Q: What does PBEsol give for PbSiGe2 (P3m1) ((0001) biaxial strain, ε = +1%)?
A: The a-axis lattice constant is 4.182 angstrom, the cell parameter along the c axis is 13.88 angstrom, the calculated density is 6.012 g cm⁻³, the mean distance to the closest neighbouring atom is 2.507 angstrom, the shortest Si–X distance (X in the first shell) is 2.400 angstrom and the maximum first-shell bond length around silicon is 2.681 angstrom.

Task: estimate the PBEsol result for Ag2LiCl2Br (P3m1).
Answer: a-axis lattice constant 3.847 angstrom, cell parameter along the c axis 9.402 angstrom, calculated density 5.148 g cm⁻³, mean distance to the closest neighbouring atom 2.678 angstrom, shortest Cl–X distance (X in the first shell) 2.590 angstrom and maximum first-shell bond length around chlorine 2.743 angstrom

Task: estimate the PBEsol result for Ru2Ni (C2/m) (-1% biaxial strain in the (001) plane).
Answer: a-axis lattice constant 9.385 angstrom, lattice parameter b 2.635 angstrom, cell parameter along the c axis 6.170 angstrom, calculated density 11.70 g cm⁻³, mean distance to the closest neighbouring atom 2.534 angstrom and shortest Ru–X distance (X in the first shell) 2.544 angstrom

Task: estimate the PBEsol result for CrMoN2 (chromium molybdenum nitride) (P6_3/mmc).
Answer: a-axis lattice constant 2.739 angstrom, cell parameter along the c axis 10.86 angstrom, calculated density 8.282 g cm⁻³, mean distance to the closest neighbouring atom 2.049 angstrom, shortest N–X distance (X in the first shell) 2.012 angstrom and maximum first-shell bond length around nitrogen 2.160 angstrom

Q: What does r2SCAN give for Ge2Sb2S2Te3 (Cm)?
A: The a-axis lattice constant is 13.30 angstrom, the lattice parameter b is 5.926 angstrom, the cell parameter along the c axis is 9.510 angstrom, the calculated density is 5.119 g cm⁻³, the mean distance to the closest neighbouring atom is 2.601 angstrom and the β (conventional cell) is 133.7 degrees.

Task: estimate the rVV10 result for WMoO6 (tungsten molybdenum oxide) (Pm) (uniaxially strained by -1.2% along [010]).
Answer: a-axis lattice constant 3.889 angstrom, lattice parameter b 3.701 angstrom, cell parameter along the c axis 7.350 angstrom, calculated density 6.061 g cm⁻³, mean distance to the closest neighbouring atom 1.787 angstrom and shortest Mo–X distance (X in the first shell) 1.686 angstrom

Task: estimate the PBE result for LaRu3Si2 (lanthanum ruthenium silicide) (P6/mmm).
Answer: a-axis lattice constant 5.689 angstrom, cell parameter along the c axis 3.610 angstrom, calculated density 8.177 g cm⁻³, mean distance to the closest neighbouring atom 2.581 angstrom, shortest Si–X distance (X in the first shell) 2.440 angstrom and maximum first-shell bond length around silicon 2.440 angstrom
When LaRu3Si2 (P6/mmm) is measured, a = 5.676, c = 3.558 Å (powder XRD at room temperature).

Task: estimate the PBE+U result for Rb4CuNiF8 (rubidium copper nickel fluoride) (I4/mcm).
Answer: a-axis lattice constant 5.977 angstrom and cell parameter along the c axis 27.43 angstrom

Task: estimate the PBEsol result for Zr2HfTiO8 (zirconium hafnium titanium oxide) (Immm) ((001) biaxial strain, ε = +1.6%).
Answer: a-axis lattice constant 6.421 angstrom, lattice parameter b 6.859 angstrom, cell parameter along the c axis 6.732 angstrom, calculated density 6.013 g cm⁻³, mean distance to the closest neighbouring atom 2.036 angstrom and shortest Zr–X distance (X in the first shell) 2.102 angstrom

Q: What does PBE+D3(BJ) give for W3HfS8 (tungsten hafnium sulfide) (P-6m2)?
A: The a-axis lattice constant is 3.234 angstrom, the cell parameter along the c axis is 24.18 angstrom, the calculated density is 7.476 g cm⁻³, the mean distance to the closest neighbouring atom is 2.439 angstrom, the shortest Hf–X distance (X in the first shell) is 2.486 angstrom and the maximum first-shell bond length around hafnium is 2.486 angstrom.

Task: estimate the r2SCAN result for FeB-type TiSi ((001) biaxial strain, ε = +2.25%).
Answer: a-axis lattice constant 6.656 angstrom, lattice parameter b 3.716 angstrom, cell parameter along the c axis 4.936 angstrom, calculated density 4.132 g cm⁻³, mean distance to the closest neighbouring atom 2.491 angstrom and shortest Si–X distance (X in the first shell) 2.419 angstrom
In the lab, TiSi (Pnma) shows a = 6.55, b = 3.64, c = 4.99 Å (published cell of synthetic TiSi, on the paper's own axes). In the lab, unstrained TiSi (orthorhombic, Pnma) shows a density of 4.32 g/cm³ (theoretical density).

Q: What does r²SCAN+rVV10 give for AlN (aluminum nitride) (P6_3/mmc) (at a pressure of 3 GPa)?
A: The a-axis lattice constant is 3.090 angstrom, the cell parameter along the c axis is 6.735 angstrom, the calculated density is 2.444 g cm⁻³, the mean distance to the closest neighbouring atom is 1.784 angstrom and the mean bond length between the Al site and its 3 nearest neighbours is 1.784 angstrom.
Measurements on AlN (graphite-like (g-AlN), P63/mmc) find a = 3.08 Å (film, few-monolayer epitaxial layer on nitrided Si(111)). Measurements on AlN (hexagonal, P63mc) at ambient pressure find a density of 3.26 g/cm³ (theoretical).

Q: What does PBEsol give for K6MnTe4 (potassium manganese telluride) (P6_3mc) (FM ordering)?
A: The a-axis lattice constant is 10.84 angstrom, the cell parameter along the c axis is 8.301 angstrom, the calculated density is 3.148 g cm⁻³ and the mean distance to the closest neighbouring atom is 3.130 angstrom.
In experiments on K6MnTe4 (P63mc), a = 10.911, c = 8.387 Å (diffraction).

Q: What does PBEsol give for CuIn2 intermetallic (Amm2)?
A: The a-axis lattice constant is 4.214 angstrom, the lattice parameter b is 3.061 angstrom, the cell parameter along the c axis is 19.96 angstrom, the calculated density is 7.563 g cm⁻³, the mean distance to the closest neighbouring atom is 2.740 angstrom and the shortest In–X distance (X in the first shell) is 2.611 angstrom.

Task: estimate the PBEsol result for purple plague (AuAl2) (at a pressure of 8 GPa).
Answer: a-axis lattice constant 5.882 angstrom, calculated density 8.190 g cm⁻³, mean distance to the closest neighbouring atom 2.547 angstrom, shortest Au–X distance (X in the first shell) 2.547 angstrom, maximum first-shell bond length around gold 2.547 angstrom and relative volume variation -5.853 %
Measurements on AuAl2 (Fm-3m) at ambient pressure find a = 5.999 Å (XRD). Measurements on AuAl2 (C1, Fm-3m) at ambient pressure find a density of 7.5 g/cm³.

Q: What does PBEsol give for zinc-blende GaP (F-43m)?
A: The a-axis lattice constant is 5.435 angstrom, the calculated density is 4.165 g cm⁻³, the mean distance to the closest neighbouring atom is 2.354 angstrom and the minimum Ga–neighbor distance d_min is 2.354 angstrom.
In the lab, it shows a = 5.447 Å (zincblende, 300 K) and a density of 4.13 g/cm³ (theoretical density).

Q: What does PBE give for LiZnB2 (lithium zinc boride) (P-6m2) (at a pressure of 6 GPa)?
A: The a-axis lattice constant is 3.788 angstrom, the cell parameter along the c axis is 3.180 angstrom, the calculated density is 3.948 g cm⁻³ and the mean distance to the closest neighbouring atom is 1.888 angstrom.

Task: estimate the PBE result for Pb5Hf4ZrO15 (lead hafnium zirconium oxide) (Cmm2) ((001) biaxial strain, ε = +2%).
Answer: a-axis lattice constant 6.001 angstrom, lattice parameter b 30.00 angstrom, cell parameter along the c axis 4.170 angstrom, calculated density 9.204 g cm⁻³, mean distance to the closest neighbouring atom 2.157 angstrom and shortest Zr–X distance (X in the first shell) 1.986 angstrom

Task: estimate the PBE+U result for RbNa2NiF5 (rubidium sodium nickel fluoride) (P4/mbm).
Answer: a-axis lattice constant 6.779 angstrom and cell parameter along the c axis 5.912 angstrom

Q: What does PBEsol give for Mn3O4 (manganese oxide) (Fdd2) (uniaxially strained by -2.4% along [001])?
A: The a-axis lattice constant is 8.239 angstrom, the lattice parameter b is 9.353 angstrom, the cell parameter along the c axis is 7.792 angstrom, the calculated density is 5.062 g cm⁻³, the mean distance to the closest neighbouring atom is 1.906 angstrom and the shortest Mn–X distance (X in the first shell) is 1.886 angstrom.
When unstrained Mn3O4 (hausmannite, I41/amd) is measured, the density is 4.7 g/cm³.

Task: estimate the PBEsol result for Ge2Sb2Se2Te3 (Cm).
Answer: a-axis lattice constant 13.09 angstrom, lattice parameter b 5.850 angstrom, cell parameter along the c axis 9.290 angstrom, calculated density 6.098 g cm⁻³, mean distance to the closest neighbouring atom 2.746 angstrom and β (conventional cell) 134.7 degrees

Task: estimate the PBEsol result for Tl3SbS3 (R3m).
Answer: a-axis lattice constant 9.370 angstrom, cell parameter along the c axis 7.364 angstrom, calculated density 7.394 g cm⁻³ and mean distance to the closest neighbouring atom 2.687 angstrom
In experiments on it, a = 9.519, c = 7.364 Å (diffraction).

Q: What does PBEsol give for Ga2Al5As5Sb2 (R3m)?
A: The a-axis lattice constant is 4.102 angstrom, the cell parameter along the c axis is 70.33 angstrom, the calculated density is 4.338 g cm⁻³ and the mean distance to the closest neighbouring atom is 2.486 angstrom.

Q: What does PBEsol give for a two-dimensional (2D) nanosheet of W2SeTe3?
A: The a-axis lattice constant is 3.439 angstrom, the lattice parameter b is 5.949 angstrom, the mean distance to the closest neighbouring atom is 2.620 angstrom and the thickness excluding van der Waals radii is 3.701 angstrom.